Formula & Space group & System & Theory & Result & measured \\
\hline
PbBiO2Br & I4mm & - & G₀W₀@r²SCAN & calculated difference between the direct and fundamental G0W0 band gaps without excitonic effects 0.16 eV & - \\
NbO2(ClO2) & P21 & - & r²SCAN+rVV10 & density ρ 3.69 g cm⁻³; decomposition energy (negative if stable) 217 meV atom⁻¹; cohesive energy 4.79 eV atom⁻¹ & - \\
rhombohedral Sn2SbCl & R-3m, No. 166 & - & r²SCAN & magnetization M 0.0 μB per atom & - \\
rhombohedral PdGe2S2 & R-3, No. 148 & - & r²SCAN & ΔHf -0.3 eV atom⁻¹ & - \\
cubic LiZr2S4 & Fd-3m, No. 227 & - & r²SCAN & magnetization M 0.0 μB per atom & - \\
RbHgF3 & P21/m & - & r²SCAN & calculated Eg 2.9 eV & - \\
scheelite-type CaSeO4 & - & - & r²SCAN & density ρ 4.09 g cm⁻³; decomposition energy (negative if stable) -111 meV atom⁻¹; cohesive energy 4.48 eV atom⁻¹ & density = 3.93 g/cm³ (tetragonal) \\
tetragonal BaCrS2 & P4/nmm, No. 129 & - & r²SCAN & ΔHf -1.7 eV atom⁻¹ & - \\
Li4Ca3(CO3)5 & R32 & - & r²SCAN & ΔHf -2.2 eV atom⁻¹ & - \\
monoclinic CaMnCdP2 & P21/m, No. 11 & - & r²SCAN+rVV10, averaged at 300 K & ⟨mh*⟩ 0.49 m0 & - \\
tetragonal Rb2CaSiO4 & I-4, No. 82 & - & r²SCAN & density ρ 3.53 g cm⁻³; decomposition energy (negative if stable) 27 meV atom⁻¹; cohesive energy 5.11 eV atom⁻¹ & - \\
NaBaIn3P3 & R-3m & temperature: 300 & Boltzmann equation in PET-MAD, on a structure that the potential relaxed and DFT didn't & directionally averaged lattice contribution to the thermal conductivity at room temperature (MLFF + BTE) 5.18 W m⁻¹ K⁻¹; average isotopically pure lattice thermal conductivity at room temperature (BTE, machine-learning potential) 5.20 W m⁻¹ K⁻¹; phonon ⟨Γ/ω⟩ at room temperature (MLIP, BTE) 1.3 %; coherence fraction κC/κL at room temperature (MLIP, BTE) 14 %; MLIP-BTE ratio of four-phonon to total scattering for heat-conducting modes at room temperature 7 %; phonon mean-free-path at a normalised accumulated thermal conductivity of 0.5 at room temperature (Peierls–Boltzmann equation, ML interatomic potential) 42.2 nm & - \\
hexagonal PdPo & P63/mmc, No. 194 & - & r²SCAN & ΔHf -0.3 eV atom⁻¹ & - \\
cubic BeO & F-43m, No. 216 & - & PBEsol, at 300 K with vibrations & mean atomic volume at room temperature from the PBEsol functional with lattice vibrations 6.96 Å³/atom & BeO (P63mc): volume = 6.90 Å³/atom (diffraction) \\
tetragonal Rb3PdH5 & P4/mbm, No. 127 & - & HSE06 & calculated Eg 3.8 eV & - \\
orthorhombic Li7BaCd & Amm2, No. 38 & - & r²SCAN & ΔHf 0.0 eV atom⁻¹ & - \\
orthorhombic MgAlSi & Pnma, No. 62 & - & PBEsol & ΔHf -0.1 eV atom⁻¹ & - \\
LiTa2S4 & P-3m1 & - & linear response in PBEsol & electron-phonon coupling strength 0.45 & - \\
monoclinic La2SiBr2 & P21/m, No. 11 & - & r²SCAN+rVV10 & ΔHf -1.6 eV atom⁻¹ & - \\
Bi3SICl2 & C2/m & - & r²SCAN+rVV10 & conduction-band effective mass 0.45 m0 & - \\
SrZnSiTe4 & I222 & - & r²SCAN+rVV10 & magnetization M 0.0 μB per atom & - \\
rhombohedral CoCuSi4 & R-3m, No. 166 & - & PBEsol & volume 13 Å³/atom & - \\
orthorhombic CaPtGe & Pnma, No. 62 & - & r²SCAN, for the best-conducting or the mean polarisation & lowest plasmon energy (best-conducting or mean polarization) 13.74 eV & - \\
delafossite CuRhO2 & - & - & an optimally tuned hybrid (PBE-based) & optimally tuned αSR 24.3 %; quadratic spread of the Wannier function used to tune the functional 0.99 Å² & - \\